First-principles data

* In2Al5P4As3 (space group R3m): MACE-MPA-0 (machine-learned potential) volume 23.3 Å3/atom
* Au2CdGeSe2S2 (space group P1): r²SCAN volume 25.1 Å3/atom
* InCdF3 (space group Pm-3m): r²SCAN volume 17.3 Å3/atom
* Na2Mg2SbBi (space group P4mm): PET-OMat-S (machine-learned potential) volume 28.9 Å3/atom
* MgIn2GeN4 (space group I-42m), -1.5% biaxial strain in the (100) plane: LDA volume 13.2 Å3/atom
* MgPb2SnS4 (space group P2/m): r²SCAN volume 23.9 Å3/atom
* 8H-ZnS (space group No. 186), -1.2% biaxial strain in the (10-10) plane: HSE06 volume 19.7 Å3/atom [experiment: unstrained ZnS (8-layer polytype, P63mc): volume = 19.71 Å³/atom (diffraction)]
* tetragonal NiAu4Cu2 (space group No. 139): HSE06 volume 16.0 Å3/atom
* tetragonal In7NP6 (space group No. 119): PBEsol volume 23.7 Å3/atom
* monoclinic CsHF (space group No. 12), -1.5% uniaxial strain along [100]: vdW-DF3-opt1 volume 21.3 Å3/atom
* tetragonal ordered Cs0.25K0.25Rb0.5LiTe (space group No. 107): r²SCAN volume 32.8 Å3/atom
* tetragonal YSc2In2N5 (space group No. 139): PBEsol volume 12.4 Å3/atom
* LN-type ZnTiO3: PBEsol volume 10.2 Å3/atom
* monoclinic ZnCdOS (space group No. 9): MACE-MPA-0+D3(BJ) (machine-learned potential) volume 17.5 Å3/atom
* trigonal Ti3Si5C8 (space group No. 156): r²SCAN volume 11.4 Å3/atom
* trigonal In5ScN6 (space group No. 157): HSE12+SOC volume 15.1 Å3/atom
* hexagonal PtCu (space group No. 194): SOGGA volume 13.3 Å3/atom
* γ-CuTi-type TiAg, +1.6% uniaxial strain along [110]: PBEsol volume 16.7 Å3/atom [experiment: unstrained TiAg (P4/mmm): volume = 17.17 Å³/atom (diffraction)]
* rhombohedral ordered SnS0.25Te0.75 (space group No. 166): PET-OMAD-S (machine-learned potential) volume 28.9 Å3/atom
* orthorhombic LaReSi2 (space group No. 63): r²SCAN volume 19.6 Å3/atom
* tetragonal TiGeO4 (space group No. 119): MACE-MPA-0 (machine-learned potential) volume 11.4 Å3/atom
* tetragonal ZrS (space group No. 129), +1.6% biaxial strain in the (110) plane: PET-OMat-S (machine-learned potential) volume 18.6 Å3/atom [experiment: unstrained ZrS (P4/nmm): volume = 19.88 Å³/atom (diffraction)]
* rhombohedral CO2 (space group No. 166): rVV10 (remark: doubtful: two programs disagree under rVV10) volume 14.1 Å3/atom [experiment: CO2 (Pa-3): volume = 14.82 Å³/atom (150 K, diffraction)]
* rhombohedral SiP (space group No. 160): r2SCAN+rVV10 volume 20.5 Å3/atom [experiment: SiP (Cmc21): volume = 20.64 Å³/atom (293 K, diffraction)]
* tetragonal ScTiO (space group No. 129): r2SCAN+rVV10 volume 13.1 Å3/atom
* hafnon (HfSiO4), at 20 GPa: WC volume 10.0 Å3/atom [experiment: HfSiO4 (I41/amd) at ambient pressure: volume = 10.73 Å³/atom (diffraction)]
* cuprite Cu2O, -1.5% uniaxial strain along [110]: MS0 volume 12.9 Å3/atom [experiment: unstrained Cu2O (Pn-3m): volume = 12.96 Å³/atom (diffraction)]
* monoclinic Cu2ZnSiO4 (space group No. 12): r²SCAN volume 10.3 Å3/atom
* triclinic Sc3AuO6 (space group No. 2): r²SCAN volume 11.5 Å3/atom
* rhombohedral Ga (space group No. 166): PBEsol volume 21.5 Å3/atom [experiment: Ga (Cmcm): volume = 18.63 Å³/atom (220 K, diffraction)]
* orthorhombic RbNa2AgSO (space group No. 31): PBE0+SOC volume 24.5 Å3/atom
* trigonal NiCuAl2 (space group No. 156): OFR2 volume 13.0 Å3/atom